Calculated properties

At the PET-OMat-S (machine-learned potential) level, CdTi2C [R-3m] shows an elastic constant C44 of 46.25 GPa, an isotropic Poisson ratio (VRH) of 0.254, a speed of sound (longitudinal, polycrystalline) of 5.798 km s⁻¹, a transverse wave speed c_T in a polycrystalline solid of 3.330 km s⁻¹ and a θ_D from elastic constants of 444.9 K.
According to r²SCAN, CH6BF4N3 [R3m] has a m_e* of 2.27 m₀.
At the PBEsol level, WSTe [P2/m] (in the TiSTe lattice) shows a calculated VBM–CBM gap of 0.0 eV.
At the PBEsol level, Ca2Sb2O7 [P21] shows a mean atomic volume of 13 Å3/atom. Experiment gives Ca2Sb2O7 (Fd-3m) a volume of 12.27 Å³/atom (diffraction).
At the PBEsol level, Mg2Sc6O [Fm-3m] (-4.5% equibiaxial strain in (110), other strain components zero) shows a calculated VBM–CBM gap of 0.0 eV.
According to PET-MAD-S 1.6+D3(BJ) (machine-learned potential), SrGaSiH [P3m1] (-2.4% (10-10) biaxial strain) (remark: without LO-TO splitting) has a top zone-centre optical mode of 1161 1/cm.
At the Stillinger-Weber (force field) level, Cd3STe2 [Imm2] (-2% (001) biaxial strain) shows a ΔE vs. the undeformed cell of 5.443 meV per atom and an average in-plane stress (tensile positive) of -1.421 GPa.
According to HSE06, NiPd2CuSn4 [C2/m] (+1.2% uniaxial strain along [001]) has a N(E) within ~0.2 eV of E_F of 0.326 states/eV per atom, a ΔE vs. the undeformed cell of 0.492 meV per atom and a uniaxial stress (tension positive) of 0.525 GPa.
At the GW (G0W0@HSE06) level, C6H12S2 [P-1] (external pressure of 1 GPa) shows a calculated lowest direct band-gap energy E_dir of 5.198 eV.
According to r²SCAN, cubic perovskite SrTiO3 (strained +4.5% in shear between [001] and [110]) has a m_e* of 0.60 m₀. In the lab, SrTiO3 (Pm-3m) shows an electron mass of 1.8 mₑ (roughly, a density-of-states mass, at light doping, below 9 K, from the electronic specific heat, on Nb-doped single crystals).
According to PET-OMat-S (machine-learned potential), Co2Ag2Ru [I4mm] has an elastic constant C44 of 61.27 GPa, an isotropic Poisson ratio (VRH) of 0.332, a speed of sound (longitudinal, polycrystalline) of 4.565 km s⁻¹, a transverse wave speed c_T in a polycrystalline solid of 2.288 km s⁻¹ and a θ_D from elastic constants of 315.5 K.
According to MACE-MPA-0 (machine-learned potential), CaSiN2 [P4/nmm] has a lowest q = 0 optical phonon frequency ν_opt (minus sign if imaginary) of 151.0 1/cm.